Na$_{2}$WO$_{4}$ (disodium tungstate) [Fd-3m, No. 227]
functional: r²SCAN+D4
static ε$_{r}$: 5.5
lab value: static permittivity 5.6 (powder, microwave dielectric measurement at 13.1 GHz)

rutile ZnF2 [P42/mnm]
functional: DFT-LDA
static ε$_{r}$: 7.8

α-germanium monosulfide
functional: revPBE+D3
remark: D3 may have made this false
static ε$_{r}$: 21.6
lab value: static permittivity 25.1 (along c)

Na$_{3}$AlF$_{6}$ (sodium aluminum fluoride) [P2$_{1}$/c, No. 14]
functional: HSEsol
static ε$_{r}$: 6.6
lab value: static permittivity 6 (bulk value)

spinel cadmium chromium sulfide [Fd-3m, No. 227]
functional: revPBE
static ε$_{r}$: 13.2
lab value: static permittivity 9.66 (spinel, 79 K)

VMg$_{2}$BiO$_{6}$ [Pnma, No. 62]
functional: r²SCAN+rVV10
static ε$_{r}$: 12.2

rock-salt AgBr [Fm-3m]
functional: r²SCAN+rVV10
static ε$_{r}$: 11.2
lab value: static permittivity 12.2 (293 K)

K2NiF4-type strontium orthotitanate
functional: PBE+D3
static ε$_{r}$: 69.3
lab value: static permittivity 39.41 (tetragonal Ruddlesden-Popper n=1, ceramic, Hakki-Coleman dielectric resonator)